Calculated properties

PBEsol run on Cu₃In₂GaSe₆ (P4̄m2, no. 115), +0.5% biaxial strain in the (001) plane finished: average volume per atom = 23.3 Å³/atom
PBEsol run on GdYGe₂ (Amm2, no. 38), +1% biaxial strain in the (100) plane finished: average volume per atom = 22.6 Å³/atom
revPBE run on ZrTaC₂ (P4/mmm, no. 123) finished: average volume per atom = 12.1 Å³/atom
r2SCAN run on wurtzite InAs (P6₃mc, no. 186), at 3 GPa finished: average volume per atom = 27.2 Å³/atom; vs expt.: InAs (F-43m) at ambient pressure: volume = 27.79 Å³/atom (diffraction)
PBE run on BaMg2P2 (P-3m1) finished: average volume per atom = 25.4 Å³/atom
LDA run on SnCd4SeTe4 (R3m) finished: average volume per atom = 26.3 Å³/atom
PBE run on WTiO4 (Cmmm), +3% uniaxial strain along [001] finished: average volume per atom = 11.2 Å³/atom
PBEsol run on Li2SnPbI6 (P4/mmm) finished: average volume per atom = 46.5 Å³/atom
PBEsol run on BaSnZr₂O₆ (P4/mmm, no. 123), at 4 GPa finished: average volume per atom = 14.1 Å³/atom
PBEsol+U run on PbTiO₃ (R3m, no. 160) finished: average volume per atom = 12.3 Å³/atom; vs expt.: PbTiO3 (P4mm): volume = 12.66 Å³/atom (90 K, diffraction)
r2SCAN run on ZrNbMo2N4 (P2/m), +1.5% biaxial strain in the (001) plane finished: average volume per atom = 11.0 Å³/atom
PET-MAD-S 1.6 (machine-learned potential) run on ordered PbS₀.₅Se₀.₅ (P4/mmm, no. 123), +1.2% biaxial strain in the (001) plane finished: average volume per atom = 28.7 Å³/atom
SevenNet-0 (machine-learned potential) run on ordered PbZr₀.₅Ti₀.₅O₃ (Amm2, no. 38) finished: average volume per atom = 14.5 Å³/atom
MACE-MPA-0 (machine-learned potential) run on YScTi₂O₆ (P3̄m1, no. 164) finished: average volume per atom = 12.3 Å³/atom
PBEsol run on YScO₃ (R3̄c, no. 167), at 6 GPa finished: average volume per atom = 11.8 Å³/atom
PBEsol run on K2AgSbF6 (Fm-3m) finished: average volume per atom = 18.6 Å³/atom